Calculated properties

| Compound | Symmetry | System | measured | Theory | Volume [Å³/atom] |
|---|---|---|---|---|---|
| ordered Si0.5Sn0.5 | #164 | - | - | DFT (r2SCAN) | 27 |
| Au5 Pd2 W1 | #69 | - | - | EAM (force field) | 17 |
| Co4 Sb1 Sc5 | #123 | nonmagnetic calculation | - | DFT (r2SCAN) | 17 |
| Ba1 Ca2 Cu2 In2 | #166 | - | - | optPBE-vdW | 30 |
| ordered Zr0.5Ti0.5O2 | #109 | pressure: 6 GPa | - | revTPSS | 11 |
| As4 Hg2 Si1 Sn1 | #121 | - | - | DFT (r2SCAN) | 26 |
| Al | #223 | - | Al (Fm-3m): volume = 16.60 Å³/atom (diffraction) | DFT (PBEsol) | 17 |
| MgNi2Ga | P4/mmm | - | - | DFT (r2SCAN) | 13 |
| Al2 Cu1 Mo1 | #123 | - | - | DFT (LDA) | 13 |
| Ge1 Sc2 Se4 | #12 | - | - | hybrid DFT (HSE06) | 25 |
| Se1 Sn1 | #87 | pressure: 2 GPa | Se1 Sn1 (Fm-3m) at ambient pressure: volume = 27.27 Å³/atom (diffraction) | hybrid DFT (HSE06) | 31 |
| C6H10Cl4N4Pt | #2 | - | volume = 12.15 Å³/atom (293 K, diffraction) | PET-OMat-S+D3(BJ) (machine-learned potential) | 12 |
| In2 Ni5 | #66 | ε_biax = +3% in the (001) plane | - | hybrid DFT (HSE06) | 14 |
| Ag1 Ga1 S3 Zn1 | #8 | ε_biax = +1% in the (001) plane | - | DFT (PBEsol) | 21 |
| Be1 Cd3 Se4 | #160 | - | - | DFT (PBEsol) | 25 |
| Al2 Ga2 In2 Se1 Te5 | #8 | - | - | MACE-MPA-0+D3(BJ) (machine-learned potential) | 31 |
| In1 Pd2 Ta1 | #123 | - | - | DFT (r2SCAN) | 17 |
| Hg2 Pb2 S1 Se3 | #160 | - | - | hybrid DFT (HSE06) | 33 |
| Ge1 Si2 Ta1 W2 | #38 | pressure: 15 GPa | - | PET-OMat-S (machine-learned potential) | 14 |
| Cd1 F6 Li1 Rb2 | #225 | ε_biax = +1% in the (001) plane | - | PET-MAD-S 1.6 (machine-learned potential) | 15 |
| ReO3-type FeF3 | #221 | parallel spin alignment | FeF3 (R-3c): volume = 12.98 Å³/atom (diffraction) | OFR2 | 14 |
| P5 Sc4 V1 | #71 | - | - | SevenNet-l3i5 (machine-learned potential) | 18 |
| Cd2 Cs1 Na2 O4 Rb1 | #5 | ε_biax = -2.4% in the (001) plane | - | DFT (PBEsol) | 18 |
| HfFe5B2 | Immm | - | - | PET-OMat-S (machine-learned potential) | 11 |
| Cu2 Pd1 | #12 | pressure: 16 GPa | - | CHGNet 0.3.0 (machine-learned potential) | 12 |
| InAu2Bi | Pmma | - | - | DFT (r2SCAN) | 24 |
| Co1 Ta5 W4 | #123 | - | - | hybrid DFT (HSE06) | 16 |
| C8H20Cu2I2N4S4 | #2 | - | volume = 12.75 Å³/atom (296 K, diffraction) | PET-OMAD-S+D3(BJ) (machine-learned potential) | 11 |
| Al2 Ru1 | #139 | uniaxial [110] strain of +1% | - | DFT (PBEsol) | 14 |
| H6 K1 Mn1 Na1 | #131 | - | - | PET-OMat-S (machine-learned potential) | 13 |
| Co1 Fe3 Ni1 Pd1 | #156 | - | - | DFT (r2SCAN) | 12 |
| Al1 Cu1 V1 | #129 | - | - | BEEF-vdW | 14 |